Calculated properties

| formula | space group | system | theory | result | measured |
|---|---|---|---|---|---|
| tetragonal WNi14Ga | P4/mmm, no. 123 | - | HLE17 | DOS within ~0.4 eV of EF 1.087 states/eV per atom; spin polarisation near the Fermi level -51.51 %; maximum atom-resolved spin moment 0.714 Bohr magnetons | - |
| Ba3MnSb2O9 | P-3m1 | - | r2SCAN | DOS within ~0.4 eV of EF 0.099 states/eV per atom; spin polarisation near the Fermi level 83.07 %; maximum atom-resolved spin moment 4.379 Bohr magnetons | Ba3MnSb2O9 (C2/c): ordered moment 4.08 μB (for Mn, 2.3 K, powder neutron diffraction) |
| tetragonal ZrNi2Si2 | I4/mmm, no. 139 | tin dopant on a silicon site (SnSi), 1 of 10 replaced | r2SCAN | DOS within ~0.4 eV of EF 0.570 states/eV per atom | - |
| BaSrPt8B2 | P6/mmm | neutral Pt vacancy (13-fold site), 36-atom cell | HSE06 | DOS within ~0.4 eV of EF 0.321 states/eV per atom | - |
| tetragonal MoGeO4 | I4_1md, no. 109 | neutral germanium vacancy (VGe), supercell of 24 atoms | PBEsol | DOS within ~0.4 eV of EF 0.317 states/eV per atom; spin polarisation near the Fermi level 11.32 %; cell spin magnetic moment 2.627 Bohr magnetons; maximum atom-resolved spin moment 0.706 Bohr magnetons | - |
| hexagonal Ti5Ge3 | P6_3/mcm, no. 193 | platinum dopant on a titanium site (PtTi) (8-fold site), 1 of 20 replaced | HSE06 | DOS within ~0.4 eV of EF 0.453 states/eV per atom | - |
| tetragonal Mg2NiAg | P4/mmm, no. 123 | gold dopant on a silver site (AuAg), 1 of 8 replaced | SG4 | DOS within ~0.4 eV of EF 0.417 states/eV per atom | - |
| monoclinic W2AlInO8 | C2/c, no. 15 | - | PBEsol | DOS within ~0.4 eV of EF 0.416 states/eV per atom; mixing enthalpy with respect to I41/a WAlO4 and I41/a WInO4 21.71 meV atom⁻¹ | - |
| cubic Mg2ScZn | F-43m, no. 216 | neutral magnesium vacancy (VMg) (next to 4 Mg and 4 Sc), supercell of 32 atoms | r2SCAN | DOS within ~0.4 eV of EF 0.442 states/eV per atom | - |
| rhombohedral Ru3IrS8 | R-3, no. 148 | - | r2SCAN | DOS within ~0.4 eV of EF 0.345 states/eV per atom; mixing enthalpy with respect to Pa-3 IrS2 and Pa-3 RuS2 1.351 meV atom⁻¹ | - |
| Ta3W4 | I4/mmm | neutral Ta vacancy (14-fold site), 35-atom cell | HSE06 | DOS within ~0.4 eV of EF 0.531 states/eV per atom | - |
| monoclinic Ru2RhCo3Al6 | Pm, no. 6 | - | HSE06 | DOS within ~0.4 eV of EF 0.181 states/eV per atom | - |
| rhombohedral Zr3O | R-3c, no. 167 | chlorine dopant on an oxygen site (ClO), 1 of 8 replaced | r2SCAN | DOS within ~0.4 eV of EF 0.579 states/eV per atom | - |
| monoclinic Zr2PdGe2 | C2/m, no. 12 | - | r2SCAN | DOS within ~0.4 eV of EF 0.455 states/eV per atom | - |
| monoclinic Pt3Au2Cu4 | C2/m, no. 12 | - | r2SCAN-L | DOS within ~0.4 eV of EF 0.460 states/eV per atom | - |
| cubic TiFeIrIn | F-43m, no. 216 | palladium dopant on an iridium site (PdIr), 1 of 8 replaced | PBEsol | DOS within ~0.4 eV of EF 0.466 states/eV per atom; spin polarisation near the Fermi level 4.98 %; cell spin magnetic moment 0.758 Bohr magnetons; maximum atom-resolved spin moment 0.540 Bohr magnetons | - |
| hexagonal HfZrMoN3 | P-6m2, no. 187 | neutral molybdenum vacancy (VMo), supercell of 48 atoms | PBEsol | DOS within ~0.4 eV of EF 0.484 states/eV per atom | - |
| 1T-PtTe2 | - | sulfur dopant on a tellurium site (STe), 1 of 18 replaced | vdW-DF-cx | DOS within ~0.4 eV of EF 0.382 states/eV per atom | - |
| Ti2W2Co2NiPt | Cmmm | - | LDA | DOS within ~0.4 eV of EF 0.972 states/eV per atom | - |
| rhombohedral Ta3Mo2 | R-3m, no. 166 | vanadium dopant on a tantalum site (next to 7 Mo and 7 Ta), 1 of 21 replaced | PBEsol | DOS within ~0.4 eV of EF 0.768 states/eV per atom | - |
| rhombohedral Ti4WAl2C3 | R3m, no. 160 | neutral tungsten vacancy (VW), supercell of 40 atoms | optPBE-vdW | DOS within ~0.4 eV of EF 0.373 states/eV per atom | - |
| trigonal Fe3Co3Ni4 | P3m1, no. 156 | - | r2SCAN | DOS within ~0.4 eV of EF 0.790 states/eV per atom; spin polarisation near the Fermi level -66.12 %; maximum atom-resolved spin moment 2.810 Bohr magnetons | - |
| rhombohedral SrHfZr2N4 | R3m, no. 160 | titanium dopant on a zirconium site (TiZr) (site 2 of 2), 1 of 8 replaced | r2SCAN | DOS within ~0.4 eV of EF 0.247 states/eV per atom | - |
| Zr6NO | R32 | - | LDA | DOS within ~0.4 eV of EF 0.754 states/eV per atom | - |